Computed values

Calculations on cubic Rb2SnBr6 (at a pressure of 3 GPa) with LAK yield a calculated minimum direct band gap of 1.667 eV.
Calculations on TiGeO4 (F-43m) with DFT (r2SCAN) (remark: doubtful) yield an orientationally averaged effective hole mass (harmonic average) of 2.289 m0.
With PET-OMat-S (machine-learned potential), we obtain for B33 ZrNi (Cmcm) (at 10 GPa) a volume of 15.7 Å^3/atom. In the lab, ZrNi (Cmcm) at ambient pressure shows a volume of 16.65 Å³/atom (diffraction).
With DFT-PBEsol, we obtain for Mg3NAs (Pnma) a volume of 14.9 Å^3/atom.